compound & space group & case & theory & result & experimental value \\
\hline
Br1 Cl2 Rb3 & P-3m1, no. 164 & at the lattice parameters of K3Cl2Br & PBEsol & calculated smallest direct gap 4.811 eV & - \\
As1 Ca2 I1 & P3m1, no. 156 & - & SCAN & volume 34.3 Å³/atom & As1 Ca2 I1 (R-3m): volume = 31.10 Å³/atom (diffraction) \\
HfNb4Se7Te3 & P3m1 & - & r2SCAN+rVV10 & density of states within about 0.4 eV of the Fermi level 0.493 states/eV per atom & - \\
F1 O4 P1 W1 & C2/c, no. 15 & - & r2SCAN-L & density of states within about 0.4 eV of the Fermi level 0.703 states/eV per atom & - \\
Cl1 F1 N4 Sr4 & C2, no. 5 & - & SCAN+rVV10 & density of states within about 0.2 eV of the Fermi level 0.363 states/eV per atom & - \\
O5 Zr1 & Cmcm, no. 63 & - & r2SCAN+D3(BJ) & density of states within about 0.4 eV of the Fermi level 0.761 states/eV per atom & - \\
Hf4 N4 Nb1 & I4/m, no. 87 & pressure: 10 GPa & PBEsol & density of states within about 0.2 eV of the Fermi level 0.312 states/eV per atom & - \\
Ag1 Al4 Cu2 Ir1 & P3m1, no. 156 & +1.6% [0001] uniaxial strain, lateral dimensions fixed & PBEsol & density of states within about 0.2 eV of the Fermi level 0.235 states/eV per atom; energy relative to the unstrained cell 2.938 meV/atom; uniaxial stress, positive in tension 3.809 GPa & - \\
Ba1 Co4 O8 Sr1 & P-3, no. 147 & +3% [0001] uniaxial strain, lateral dimensions fixed & PBEsol & mean distance to the nearest neighbour 1.952 Å; shortest distance from Sr to its first shell of neighbours 2.541 Å; longest distance from Sr to its first shell of neighbours 2.541 Å & - \\
Nb2SSeTe2 & P3m1 & P3m1 order with 27% unlike pairs & rev-vdW-DF2 & energy of formation -0.72 eV/atom & - \\
C6H6S6 & P2_1/c, no. 14 & uniaxial [010] strain of +0.8% & LDA & calculated band gap 2.28 eV & - \\
TiRuNi3In3 & Amm2 & - & MACE-MPA-0 (machine-learned potential) & lowest optical phonon at the zone centre (negative if imaginary) 54.49 cm⁻¹ & - \\
Ag3AuS6 & P1 & - & r²SCAN & volume 20.9 Å³/atom & - \\
Mg3PdAu5Zn3 & Imm2 & +1.5% uniaxial strain along [100], other dimensions held & r²SCAN & mean distance to the nearest neighbour 2.723 Å; shortest distance from Pd to its first shell of neighbours 2.701 Å; longest distance from Pd to its first shell of neighbours 2.773 Å & - \\
Bi2 Ge1 La6 & Amm2, no. 38 & - & PBEsol & volume 31.3 Å³/atom & - \\
O6 Pd1 Ta2 & Cmmm, no. 65 & - & SevenNet-0 (machine-learned potential) & lowest optical phonon at the zone centre (negative if imaginary) -105.9 cm⁻¹ & - \\